DFT results

At the r²SCAN level, MnRu4Al3 (Pmmm) shows a permittivity at 633 nm (ε1) of -2.2 and a permittivity at 633 nm (ε2) of 13.
At the r²SCAN level, Ti$_{6}$GeSb$_{2}$ (P$\bar{6}$2m) shows a reflectance (450 nm) of 43 %, a reflectance (550 nm) of 44 %, a reflectance (633 nm) of 55 % and a reflectance (650 nm) of 57 %.
At the r²SCAN level, ZrScCSe (P6$_{3}$mc) shows a states at the Fermi level per eV per atom of its element (Sc 3d) of 0.69, a states at the Fermi level per eV per atom of its element (Zr 4d) of 0.85, a states at the Fermi level per eV per atom of its element (C 2p) of 0.10 and a states at the Fermi level per eV per atom of its element (Se 4p) of 0.085.
According to r²SCAN, Sr2AgGa (P4/mmm) has a field gradient Vzz (Ga) of -2.42 ×10²¹ V/m², a field gradient's asymmetry (Ga) of 0.00, a quadrupole coupling size (Ga) of 10.0 MHz and a highest NQR line (Ga) of 5.00 MHz.
According to r²SCAN, intermetallic LaPd$_{4}$Ga (Cmmm) has an elastic constant (C11) of 187 GPa, an elastic constant (C12) of 99.9 GPa, an elastic constant (C13) of 94.4 GPa, an elastic constant (C22) of 204 GPa, an elastic constant (C23) of 97.3 GPa and an elastic constant (C33) of 229 GPa.
At the r²SCAN level, ordered BaIn$_{0.5}$Ga$_{1.5}$Ge$_{2}$ (P$\bar{4}$m2) shows a plasma frequency of 5.34 eV, a rms Fermi velocity of 9.05 ×10⁵ m/s, a resistivity times mean free path of 17.3 ×10⁻¹⁶ Ω m², a lowest plasma frequency of 1.32 eV, a highest plasma frequency of 6.47 eV and a resistivity times mean free path along best axis of 12.0 ×10⁻¹⁶ Ω m².
At the r²SCAN level, BaSr2Mg3 (P4/mmm) shows a mean Bader charge (Ba) of 0.90 e, a mean Bader charge (Sr) of 1.13 e and a mean Bader charge (Mg) of -1.05 e.
At the r²SCAN level, Nb2Te2S (P21/m) shows a unscreened plasma energy of free electrons of 1.91 eV, a least unscreened plasma energy over polarisations of 1.22 eV, a lowest plasmon of 19.65 eV, a sunlight absorbed by an opaque piece of 59 %, a daylight through a 10 nm film of 33 % and a width of hyperbolic range of 0.00 eV.
According to r²SCAN, intermetallic CrRh$_{4}$CuAl$_{2}$ (P4/mmm) has a bulk modulus of 212 GPa.
At the r²SCAN shifted to the HSE06 gap level, cesium hexafluororhenate(IV) (P$\bar{3}$m1) shows an onset of direct absorption at 1 per μm of 4.22 eV, a calculated onset above band gap of 0.06 eV, an onset of direct absorption at 10 per μm of 8.20 eV, a direct absorption at 589 nm of 0.00 per μm and an efficiency of an ideal solar cell 0.5 μm thick by direct absorption of 0.0 %.
According to r²SCAN, Y$_{4}$Al$_{4}$O$_{11}$ (yttrium aluminum oxide) (Pm) has an elastic constant (C46) of 1.6 GPa.
According to r²SCAN+rVV10, copper(II) tetrachloroaluminate (P2$_{1}$/c) has a nearest neighbours (Al–Cl) of 2.09 Å and a nearest neighbours (Cu–Cl) of 2.31 Å.
According to r²SCAN, Mg2VPd9 (P4/mmm) has a volume of 14.9 Å³/atom.
At the r²SCAN+U level, Mg14CrVO16 (Pmmm) shows an electron mass (along a) of 1.5 m_e, an electron mass (along b) of 14 m_e and an electron mass (along c) of 18 m_e.
According to r²SCAN, CaRh2GaSi (P4/nmm) has a mean Bader basin volume (Ca) of 12.9 Å³, a mean Bader basin volume (Rh) of 21.9 Å³, a mean Bader basin volume (Ga) of 15.5 Å³ and a mean Bader basin volume (Si) of 13.5 Å³.
At the r²SCAN level, intermetallic Ta$_{5}$Mo$_{4}$Pd (P4/mmm) shows a states at the Fermi level per eV per atom of its element (Ta 5d) of 0.55, a states at the Fermi level per eV per atom of its element (Mo 4d) of 0.55 and a states at the Fermi level per eV per atom of its element (Pd 4d) of 0.39.
At the r²SCAN level, YScCTe (P-6m2) shows a volume of 20.4 Å³/atom.
At the r²SCAN level, intermetallic Ba$_{2}$Rh$_{3}$AuSn$_{4}$ (P$\bar{4}$m2) shows an interband ε2 (0.5 eV) of 82, an interband ε2 (0.75 eV) of 49, an interband ε2 (1 eV) of 31, an interband ε2 (1.25 eV) of 20, an interband ε2 (1.5 eV) of 14 and an interband ε2 (2 eV) of 12.
At the r²SCAN level, ErBi₂O₄I (P4/mmm) shows a hole mass (in the ab plane) of 0.49 m_e.
According to r²SCAN, Cu3Au-type Au$_{3}$Li has a colour CIELAB (L*) of 87, a colour CIELAB (a*) of 8, a colour CIELAB (b*) of 24 and a colour CIELAB (C*) of 25.
According to r²SCAN, intermetallic Mg$_{2}$Pt$_{4}$Cu$_{3}$ (C2/m) has an electrons per atom (filled shells, Pt 5d) of 9.3, a band centre from the Fermi level (filled shells, Pt 5d) of -3.21 eV, an electrons per atom (filled shells, Cu 3d) of 9.8 and a band centre from the Fermi level (filled shells, Cu 3d) of -2.60 eV.
At the r²SCAN+rVV10 level, La2GaBi4 (P-4m2) shows a unscreened plasma energy of free electrons of 4.28 eV, a least unscreened plasma energy over polarisations of 1.04 eV, a lowest plasmon of 13.18 eV, a sunlight absorbed by an opaque piece of 43 %, a daylight through a 10 nm film of 23 % and a width of hyperbolic range of 0.56 eV.
At the HSE level, CoRhSb2 (Pnnm) shows a calculated band gap of 0.00 eV.
At the r²SCAN level, BaIr$_{2}$GaP (barium iridium gallium phosphide) (I4mm) shows a reflectance (450 nm) of 40 %, a reflectance (550 nm) of 41 %, a reflectance (633 nm) of 49 % and a reflectance (650 nm) of 50 %.
At the r²SCAN level, ZrTi2TaN4 (P2/m) shows a volume of 10.4 Å³/atom.
According to HSE, Na$_{6}$AuBr$_{8}$ (sodium gold bromide) (I4/mmm) has a calculated band gap of 1.45 eV.
According to r²SCAN+U, Co$_{2}$HTeO$_{6}$ (P1) has an electrons per atom (filled shells, Te 5p) of 1.3, a band centre from the valence band top (filled shells, Te 5p) of -5.95 eV, an electrons per atom (filled shells, O 2p) of 5.0 and a band centre from the valence band top (filled shells, O 2p) of -3.34 eV.
According to r²SCAN+rVV10 shifted to the HSE06 gap, PbCsSbBr$_{6}$ (P312) has an onset of direct absorption at 1 per μm of 3.56 eV, a calculated onset above band gap of 0.05 eV, an onset of direct absorption at 10 per μm of 3.67 eV, a direct absorption at 589 nm of 0.00 per μm and an efficiency of an ideal solar cell 0.5 μm thick by direct absorption of 1.1 %.
At the r²SCAN level, ordered K$_{1.5}$Na$_{1.5}$NO$_{4}$ (Pbcn) shows a mean Bader basin volume (K) of 18.3 Å³, a mean Bader basin volume (Na) of 8.1 Å³, a mean Bader basin volume (N) of 4.1 Å³ and a mean Bader basin volume (O) of 14.4 Å³.
At the r²SCAN level, BaPd$_{2}$Ge$_{2}$ (barium palladium germanide) (Cmcm) shows an elastic constant (C44) of 28.7 GPa, an elastic constant (C55) of 5.6 GPa and an elastic constant (C66) of 54.9 GPa.
According to r²SCAN, CaRhGe$_{3}$ (calcium rhodium germanide) (I4mm) has a states at the Fermi level per eV per atom of its element (Ca 3d) of 0.20, a states at the Fermi level per eV per atom of its element (Rh 4d) of 0.36, a states at the Fermi level per eV per atom of its element (Ge 4s) of 0.051 and a states at the Fermi level per eV per atom of its element (Ge 4p) of 0.27.
At the r²SCAN+rVV10 level, C4H9ClO2S (P21/c) shows a volume of 10.0 Å³/atom. Measurements on it find a volume of 10.38 Å³/atom (130 K, diffraction).